Simulation summary

compound; symmetry; system; functional; remark; result; measured
cubic Cs₂NaMoF₆; Fm3̄m; -; revTPSS; -; volume 17.5 Å3/atom; -
In2O3; Pbcn; +3% biaxial strain in the (010) plane; GGA-PBEsol; -; volume 12.8 Å3/atom; unstrained In2O3 (R-3c): volume = 12.61 Å³/atom (diffraction)
tetragonal Ti₄Co₂Al₅Ga; I4/mmm; -; r²SCAN; -; "ρ 4.943 g/cm^3; mean nearest-neighbour (NN) spacing 2.634 Å; cell parameter a 4.003 Å; lattice parameter c 21.56 Å; mean nearest-neighbour (NN) distance of aluminum for a coordination number of 4 2.519 Å; mean nearest-neighbour (NN) distance of gallium for a coordination number of 4 2.825 Å"; -
monoclinic Cu₃AuF₈; C2/m; -; rVV10; not the ground state; formation energy per atom -1.44 eV/atom; -
tetragonal RuIn₃; P4₂/mnm; +1.2% shear strain between [001] and [110]; HISS; -; "theoretical direct gap Eg,dir 1.218 eV; total energy per atom referenced to zero strain 0.761 meV/atom; shear component of the stress tensor 0.924 GPa"; -
cubic Sc₄Si₃; I4̄3d; -; HSE; -; density of electronic states g(E) within roughly 0.4 eV on either side of the Fermi level 0.365 states/eV per atom; -
triclinic SnB₂ZrS₃O₃; P1; -; GGA-PBEsol; -; "mh* (harmonic average over directions) 1.482 m0; GH 16.07 GPa; Hill-averaged Young's modulus 40.62 GPa; Poisson's ratio (Voigt–Reuss–Hill average) 0.263; longitudinal acoustic velocity (polycrystalline average) 3.736 km/s"; -
monoclinic LaGdY₂Bi₂; C2/m; -; HSE; -; theoretical electronic band gap 0.00 eV; -
cubic tetracobalt nitride (Co₄N); Pm3̄m; +1.5% biaxial strain in the (111) plane; PBEsol+DMFT; -; "highest long-lived on-site d-electron moment in the paramagnetic (PM) phase 1.734 Bohr magnetons; maximum equal-time d-shell moment 1.925 Bohr magnetons"; -
hexagonal RbAcSe₂; P6₃/mmc; -; r²SCAN; -; ε(0) 10.7; -
orthorhombic Hf₂PtAu; Cmmm; -; r²SCAN; -; "density of electronic states g(E) within roughly 0.2 eV on either side of the Fermi level 0.805 states/eV per atom; average Fermi velocity 4.902 10⁵ m/s; polarization-averaged intraband plasma energy 5.803 eV; ρ0λ averaged over transport directions 8.302 10⁻¹⁶ Ω m²"; -
RuPtAl2; P4/mmm; -; MACE-MPA-0 (machine-learned potential); -; "C44 113.3 GPa; Poisson's ratio (Voigt–Reuss–Hill average) 0.297; longitudinal acoustic velocity (polycrystalline average) 5.849 km/s; vt (polycrystal) 3.141 km/s; Debye temperature derived from elastic moduli 434.4 K"; -
tetragonal CaPtIn₅; P4/mmm; -; PET-OMat-S (machine-learned potential); -; lowest q = 0 optical phonon frequency ν_opt (minus sign if imaginary) 57.63 1/cm; -
SO3; P21/c; -; rVV10; without LO-TO splitting; ω_max(Γ) 1429 1/cm; -
CaCdF4; I41/amd; -; r²SCAN; -; "ρ 4.778 g/cm^3; mean nearest-neighbour (NN) spacing 2.343 Å; cell parameter a 5.416 Å; lattice parameter c 10.83 Å; avg. NN distance at the Cd site (4 neighbors) 2.342 Å"; -
orthorhombic FeNi₄; Immm; +3% biaxial strain in the (100) plane, other dimensions held; EAM (force field); -; "total energy per atom referenced to zero strain 27.98 meV/atom; average in-plane stress (σxx + σyy)/2 (tensile > 0) 12.29 GPa"; -